DFT results

crystal & symmetry & method & volume [Å³/atom] & experiment \\
\hline
Hf$_{3}$MgN$_{4}$ & Pm$\bar{3}$m & r²SCAN & 11.3 & - \\
CePtZn & Pnma & r²SCAN & 20.6 & - \\
ordered Mg$_{0.75}$Zn$_{0.25}$O & Cm & r²SCAN & 11.8 & - \\
orthorhombic FeSi$_{2}$ & - & r²SCAN & 12.2 & volume 12.54 Å³/atom (diffraction) \\
KGd2AgS4 & Cmcm & r²SCAN & 24.5 & - \\
CaTa2N4 & Ama2 & r²SCANh & 12.0 & - \\
Ca3Ni4Si4 & Immm & r²SCAN & 17.1 & - \\
Au$_{3}$BaBi$_{3}$ & P6$_{3}$/m & r²SCAN+rVV10 & 27.9 & - \\